| crystal | space group | case | theory | remark | result | lab value |
|---|---|---|---|---|---|---|
| CsCdBr₃ (cesium cadmium bromide) | P6₃/mmc | - | HSE06@PBE | - | theoretical band gap 4.03 eV | optical gap 4.1 eV (experimental value quoted from earlier work) |
| TaS₂ (tantalum sulfide) | - | 2D form | HSE | doubtful: this k-mesh is coarse for a metal | electron work function 4.98 eV | - |
| Ca2Ge | P63/mmc | at 2 GPa | PET-MAD-S 1.6 (machine-learned potential) | - | V/N 25.2 Å³/atom | Ca2Ge (P63mc) at ambient pressure: volume 31.39 Å³/atom (diffraction) |
| W₂MoReS₈ (tungsten molybdenum rhenium sulfide) | P6̄m2 | - | GFN1-xTB (tight binding) | doubtful: it relaxed to a cell whose proportions differ from the given one's by over 8% | density of states within about 0.4 eV of the Fermi energy 0.204 states/eV per atom | - |
| MnNa₂P₂O₇ | Imma | - | PBE+U | - | max. atomic spin moment ms 4.620 μ_B | - |
| intermetallic NiPt | P2 | - | GGA-PBEsol | doubtful: it includes the strain energy of another functional's geometry | enthalpy of formation -0.03 eV per atom | NiPt (P4/mmm): formation enthalpy -19 kJ/mol (298 K, calorimetry) |
| TaNbS₅ (tantalum niobium sulfide) | Cm | - | HSE06@PBE | - | theoretical band gap 1.22 eV | - |
| Si3C5 | - | sheet, -0.8% biaxial strain in its plane | GGA-PBEsol | - | strain energy 2.542 meV/atom; average in-plane stress (tensile positive) -2.428 N/m | - |